Simulation summary

According to PET-OMAD-S (machine-learned potential), ilmenite MgTiO3 (+2% biaxial strain in the (0001) plane) has a strain-induced change in total energy of 9.782 meV/atom and a mean biaxial stress (tension positive) of 7.542 GPa.

At the PBE+U level, a sheet of CdZnBr4 (on the lattice of CdZnCl4) shows a VBM depth below vacuum of 6.7 eV.

At the SCAN level, RuFe2Ni in P4/mmm shows a D(E) averaged from about 0.2 eV below to about 0.2 eV above E_F of 1.073 states/eV per atom, a spin polarization near the Fermi level of -39.14 % and a highest spin moment of any atom of 3.183 Bohr magnetons.

At the MACE-MPA-0+D3(BJ) (machine-learned potential) level, paraelectric LiNbO3 in R-3c shows a formation enthalpy of -2.6 eV atom⁻¹. In experiments on LiNbO3 (hexagonal, R3c), the formation enthalpy is -1365.2 kJ/mol (298 K).

According to r2SCAN meta-GGA, Pt3Sb2Se2 in I213 (remark: doubtful: it includes the strain energy of another functional's geometry) has a formation enthalpy of -0.3 eV atom⁻¹.

At the PBE+D3(BJ) level, antifluorite Na2S in Fm-3m (+0.5% biaxial strain in the (001) plane) shows a V/N of 22 Å3/atom. In the lab, unstrained Na2S (Fm-3m) shows a volume of 23.39 Å³/atom (diffraction).

At the PBEsol+D3 level, Lu2Si2O7 in C2/m (+1% biaxial strain in the (010) plane) shows a calculated bandgap energy of 4.6 eV. Experimentally, unstrained Lu2Si2O7 (C2/m) has an optical gap of 7.15 eV (10 K, exciton peak in synchrotron VUV luminescence excitation).

At the r2SCAN meta-GGA level, In2GaAs2Sb in P-3m1 (-2.4% biaxial strain in the (0001) plane) shows a minimum optical phonon frequency ω_min at the Γ point (imaginary modes negative) of 61.51 1/cm.

At the DFT (PBEsol) level, hcp Fe in P63/mmc (+1.5% biaxial strain in the (0001) plane, other dimensions held) shows a minimum optical phonon frequency ω_min at the Γ point (imaginary modes negative) of 239.4 1/cm.

At the PET-OMat-S+D3(BJ) (machine-learned potential) level, wurtzite CdTe in P63mc (at 1.5 GPa) shows a V/N of 34 Å3/atom. Experiment gives CdTe (F-43m) at ambient pressure a volume of 34.01 Å³/atom (diffraction).

At the rSCAN level, BaZrTe3 in P63/mmc shows a D(E) averaged from about 0.2 eV below to about 0.2 eV above E_F of 0.345 states/eV per atom.

At the DFT (PBEsol) level, ordered Ba0.5Sr0.5TiO3 in P4/mmm shows a calculated direct band gap of 1.995 eV. Experimentally, Ba0.5Sr0.5TiO3 (alloy, Pm-3m) has a smallest direct gap of 3.96 eV (film, optical transmittance).

According to DFT (PBEsol), ZrTi2CrC4 in C2/m (+1% biaxial strain in the (001) plane) has a unit-cell parameter a of 10.26 angstrom, a unit cell dimension b of 3.118 angstrom, a cell length c of 5.256 angstrom, a mass per unit volume of 5.748 g cm⁻³, an average distance from each atom to its closest neighbor of 2.137 angstrom and a d_min(Ti–first shell) of 2.114 angstrom.

At the PET-OMat-S (machine-learned potential) level, MgGeN2 in R-3m shows a K_0 of 189 GPa.

At the HSE06 hybrid DFT level, rutile SnO2 (+1.5% biaxial strain in the (110) plane) shows a calculated bandgap energy of 2.1 eV. In the lab, unstrained SnO2 (P42/mnm) shows a band gap of 3.5 eV (approximate).

At the HSE06@PBE level, a 2D sheet of MoSe2 (-0.5% biaxial strain in its plane) shows a calculated direct band gap of 2.154 eV.

At the DFT (PBEsol) level, SrFeO2 in P4/mmm (+0.8% biaxial strain in the (001) plane) shows a net spin moment of 0.8 Bohr magnetons per atom.

According to DFT (PBE), cubic perovskite PbHfO3 (remark: doubtful) has a reciprocal of the direction-averaged inverse hole effective mass of 1.563 m0.

At the rigid-ion Morse (force field) level, Sr3Ti2SnO9 in P4/mmm shows a V/N of 13 Å3/atom.

At the DFT-LDA level, CuTlAsCl in P3m1 (at 2 GPa) (remark: doubtful) shows a D(E) averaged from about 0.2 eV below to about 0.2 eV above E_F of 0.645 states/eV per atom and a Fermi-surface average of v_F of 3.603 10⁵ m/s.

According to PET-MAD-S 1.6 (machine-learned potential), Cs2ZrF4Br2 in P4/mmm (+1% uniaxial strain along [001]) has a strain-induced change in total energy of 0.140 meV/atom and a uniaxial stress σ (positive in tension) of 0.187 GPa.

At the HSE06@PBE level, TeSe5 in C2 (+1.5% biaxial strain in the (010) plane) shows a calculated direct band gap of 0.742 eV.

At the revPBE level, Zr4V4W3Re in C2/m (+2% uniaxial strain along [100]) (remark: doubtful) shows a D(E) averaged from about 0.4 eV below to about 0.4 eV above E_F of 0.970 states/eV per atom.

At the DFT (PBEsol) level, WMo3 in Cmmm (-1.5% uniaxial strain along [010]) shows a first-shell W bond distance (max.) of 2.739 angstrom and a mean transverse strain ε_trans of 0.493 %.